DFT results

Experimentally, SnS2 (P-3m1) has an electron affinity of 4.24 eV. Within rVV10, a 2D sheet of 2H-SnS2 (P-3m1) (3 layers) is found to have an electron affinity χ of 5.52 eV.
The (100) surface of orthorhombic FeCoNi (Imm2) (3.7 Å film) was studied in RPBE, where its work function φ equals 3.79 eV.
monoclinic NaLaAg2Zn2 (Cm) was studied in PET-OMAD-S (machine-learned potential), where its ΔE_f equals -0.14 eV per atom.
Within MACE-MPA-0+D3(BJ) (machine-learned potential), Bi substituting for Se (next to 3 In) in InGaSeTe (P3m1) (1 in 8) is found to have a substitution energy of 1.61 eV.
Within PET-OMAD-S (machine-learned potential), rhombohedral Cs4SnTeS3 (R3m) is found to have a v_t (polycrystal) of 1.074 km s⁻¹ and a Θ_D (elastic) of 104.8 K.
A 2D sheet of monoclinic CaCdI4 (P2/m) (3 layers) was studied in PBE+D3(BJ), where its cleaving energy equals 0.22 J/m^2.
Within PET-OMat-S (machine-learned potential), NaAgP4Bi2Se12 (P1) is found to have a ΔE_f of -0.26 eV per atom.
Zn substituting for Mn in NaMnO2 (P2/c) (1 in 8) was studied in hybrid DFT (HSE06), where its computed largest energy gap near the Fermi level equals 1.610 eV, its computed E_gap (HOMO-LUMO) equals 1.610 eV, its total magnetic moment per cell equals 3 μB and its largest atomic spin magnetic moment equals 3.305 μB.
Within DFT (PBEsol), substitutional Ni on the Pt site (NiPt) in rhombohedral RhPt (R-3m) (25% Ni) is found to have a mean density of states in a window of roughly ±0.4 eV centred on E_F of 1.480 states/eV per atom, a spin polarization near the Fermi level of -10.28 % and a largest atomic spin magnetic moment of 0.931 μB.
In the lab, bulk CsBr (Pm-3m) shows a band gap of 7.3 eV. The (001) surface of rock-salt CsBr (Fm-3m) (14.4 Å film) was studied in DFT (LDA), where its computed lowest direct band-gap energy E_dir equals 4.423 eV.
trigonal HfTaNbC3 (P3m1) was studied in WC, where its mean density of states in a window of roughly ±0.4 eV centred on E_F equals 0.291 states/eV per atom.
A neutral Bi-on-Ga antisite in GaAlBi2 (P3m1) (36-atom cell) was studied in DFT (PBEsol), where its average outward breathing displacement of the defect's nearest neighbours equals 0.307 Å and its maximum change in position of a host atom equals 0.318 Å.
orthorhombic In6Al2As5PSb2 (Imm2) was studied in DFT (PBE), where its ΔE_f equals -0.25 eV per atom.
Within DFT (PBEsol), monoclinic In2GaAs3 (Cc) is found to have an In–neighbour distance averaged over the 4 closest atoms of 2.632 Å.
Substitutional Cd on the In site (CdIn) in tetragonal InGaScSb3 (I4mm) (1 in 5) was studied in DFT (LDA) (remark: doubtful: it includes the strain energy of another functional's geometry), where its substitution energy equals 0.26 eV.
Experiment gives undoped HgTe (zincblende, F-43m) a band gap of 0.0 eV (298 K, zero-gap, direct). Within DFT (PBE), In substituting for Hg in HgTe (P3221) (1 in 12) is found to have a computed largest energy gap near the Fermi level of 0.388 eV and a computed E_gap (HOMO-LUMO) of 0.000 eV.
ZnSiCS (R3m) was studied in DFT (PBEsol), where its length of lattice vector a equals 3.300 Å, its c lattice constant equals 17.64 Å, its theoretical density equals 4.119 g/cm^3, its mean nearest-neighbor separation equals 2.034 Å and its min. internuclear distance equals 1.957 Å.
Within DFT (PBE), ZrTiSiGe (P21/m) is found to have a computed band-gap energy of 0.00 eV.
A 2D sheet of rhombohedral MgSbSe3 (R-3) (1 layer) was studied in PBE+D3(BJ), where its ΔE_f equals -0.39 eV per atom.
tetragonal TiTaMo6 (P4/mmm) was studied in WC, where its mean density of states in a window of roughly ±0.4 eV centred on E_F equals 0.640 states/eV per atom.
Within MACE-MPA-0+D3(BJ) (machine-learned potential), neutral Si on the Sn site (SiSn) (4-fold site) in tetragonal Sn2GeSiO8 (I-4) (24-atom cell, from the pure elements) is found to have a defect formation enthalpy ΔH_f of -0.77 eV.
Li substituting for Zn in Zn2C (Pnnm) (1 in 16) was studied in DFT (r2SCAN) (remark: doubtful: it includes the strain energy of another functional's geometry), where its substitution energy equals -0.62 eV.
When MnO2 (P42/mnm) is measured, the ordered moment is 2.34 μB (rutile, for Mn, neutron scattering). Within DFT (LDA), beta-MnO2 is found to have a mean density of states in a window of roughly ±0.4 eV centred on E_F of 0.277 states/eV per atom and a largest atomic spin magnetic moment of 2.581 μB.
Within optB88-vdW, the (10-11) surface of hcp Rh (12.3 Å film) (remark: doubtful: it includes the strain energy of another functional's geometry) is found to have an E_surf of 2.34 J/m^2.
monoclinic In4AsPSb2 (Pm) was studied in DFT (PBEsol), where its bulk modulus B equals 49 GPa.
Substitutional As on the S site (AsS) (site 3 of 3) in trigonal Hf2TiS3Se3 (P3m1) (8.33% As) was studied in PBE+D3(BJ), where its length of lattice vector a equals 3.592 Å, its c lattice constant equals 17.46 Å, its ⟨d_NN⟩ (dopant site, 3-fold coordination) equals 2.533 Å and its atomic volume change ΔΩ/Ω_0 equals -0.047 %.
As measured, undoped KTa0.5Nb0.5O3 (alloy) has a band gap of 3.6 eV. A neutral vacancy on the K sublattice (VK) in cubic K2TaNbO6 (Fm-3m) (40-atom cell) was studied in DFT (PBEsol), where its computed largest energy gap near the Fermi level equals 1.965 eV and its computed E_gap (HOMO-LUMO) equals 0.000 eV.
Within DFT (PBE), the (110) surface of tetragonal Mn2CoNi (P4/mmm) (8.1 Å film) (remark: doubtful: it includes the strain energy of another functional's geometry) is found to have an E_surf of 2.41 J/m^2.
Within PET-OMat-S (machine-learned potential), spinel Hf3N4 is found to have a ΔE_f of -1.72 eV per atom.
W was studied in SCAN, where its mean density of states in a window of roughly ±0.4 eV centred on E_F equals 0.426 states/eV per atom.
Within GW (G0W0 from PBE), tetragonal B3P2As (I-4m2) is found to have a computed band-gap energy of 1.74 eV.
Within PBE+D3, the (11-20) surface of InAl4P5 (R3m) (7.8 Å film) is found to have an E_vac − E_VBM of 5.73 eV.